DFT results

formula  space group  system  functional  remark  result  experiment
Ta2ZrSi2C5  P3m1  -  r2SCAN meta-GGA  -  lowest optical-branch frequency at the BZ center (negative for an imaginary mode) 42.31 cm⁻¹  -
Sr2Ag3In  Cm  -  HSEsol+SOC  -  volume per atom 26.1 A^3/atom  -
CrAu3  Pm-3m  -  DFT (PBEsol)  -  lowest optical-branch frequency at the BZ center (negative for an imaginary mode) 86.94 cm⁻¹  -
Ba2Cd4P2SbAs  I4mm  -  DD-PBE0  -  calculated E_gap 0.64 eV  -
MgZn3S2Te2  Pm  -  PET-OMAD-S (machine-learned potential)  without LO-TO splitting  highest Γ-point phonon frequency 367 cm⁻¹  -
CsCl-type iron monosilicide  -  external pressure of 9 GPa  MS2  -  DOS within ~0.2 eV of EF 0.068 states/eV per atom  -
InGaSe2I2  Cm  -  DFT-LDA  -  effective mass of electrons 0.24 mₑ  -
epsilon-Cu3Sn  Pmmn  -0.8% (001) biaxial strain  r2SCAN meta-GGA  -  volume per atom 14.0 A^3/atom  unstrained Cu3Sn (Pmmn): volume 14.05 Å³/atom (diffraction)
RbTlIn2Cl4  P2/m  +1.2% (010) biaxial strain  HSE06 hybrid DFT  -  calculated E_gap 2.92 eV  -
Ti3VC2Sn2  P3m1  -  HSE06 hybrid DFT  -  calculated E_gap 0.00 eV  -
Cs2MgC2O6  R-3m  -  HSE06 hybrid DFT  -  calculated Eg (direct) 4.809 eV  -
KCuH2  C2/m  +2% strain applied along the [001] axis  TASK  -  calculated Eg (direct) 2.626 eV  -